crystal & space group & system & experiment & method & result \\
\hline
SnWO5 & I4mm & - & - & DFT (LDA) & mass per unit volume 5.058 g/cm3; average nearest-neighbour interatomic distance 1.834 Å; a-axis lattice constant 5.231 Å; lattice parameter c 9.181 Å; average Sn-site bond length (5 nearest neighbors) 1.962 Å \\
MgCdZnO$_{3}$ & Cm & +1.5% biaxial strain parallel to (001) & - & DFT-PBE & a-axis lattice constant 12.45 Å; b 3.443 Å; lattice parameter c 8.037 Å; mass per unit volume 4.974 g/cm3; average nearest-neighbour interatomic distance 2.038 Å; distance from zinc to the closest atom in its first coordination shell 1.991 Å \\
ZnTe & P6422 & +2.25% biaxial strain in the (0001) plane, other dimensions held & - & DFT-PBEsol & lowest zone-center optical phonon frequency (negative if imaginary) 50.53 cm^-1 \\
SnO & - & sheet, in-plane ε$_{xx}$ = ε$_{yy}$ = +0.8% & - & DFT-PBE & theoretical electronic band gap 2.5 eV \\
ZrSi4C5 & R3m & - & - & r2SCAN+D3(BJ) & formation energy from the elements -0.2 eV per atom \\
FeCoPtNi & Pmmm & +1.6% biaxial strain parallel to (010) & unstrained Fe0.25Co0.25Ni0.25Pt0.25 (alloy, Fm-3m): saturation moment per atom = 1.464 μB (magnetization isotherm at 50 K) & revTPSS & net magnetization 1.4 μ_B/atom \\
Zr4Nb2CN5 & Pm & -1% biaxial strain in the (100) plane & - & SevenNet-l3i5 (machine-learned potential) & average volume per atom 12 Å³ per atom \\
LaAgSTe & P2$_{1}$/c & - & - & MACE-MPA-0 (machine-learned potential) & lowest zone-center optical phonon frequency (negative if imaginary) 38.13 cm^-1 \\
CoGe$_{3}$Ni$_{2}$Si$_{3}$ & I$\bar{4}$m2 & - & - & DFT-PBEsol & average volume per atom 14 Å³ per atom \\
sinoite (Si$_{2}$N$_{2}$O) & - & +3% (100) biaxial strain, out-of-plane dimension fixed & - & DFT-PBEsol & electron effective mass m* 0.44 m_e \\
Cs$_{2}$LiMnC$_{6}$N$_{6}$ & Fm$\bar{3}$m & uniaxial strain ε = -3% along [110] & - & DFT (LDA) & maximum local spin moment 1.754 μB \\
ScCl$_{3}$ & - & sheet & - & DFT-PBEsol & average nearest-neighbour interatomic distance 2.477 Å; thickness d from the bottommost to the topmost atom 2.837 Å; a-axis lattice constant 6.355 Å; average Sc-site bond length (6 nearest neighbors) 2.477 Å \\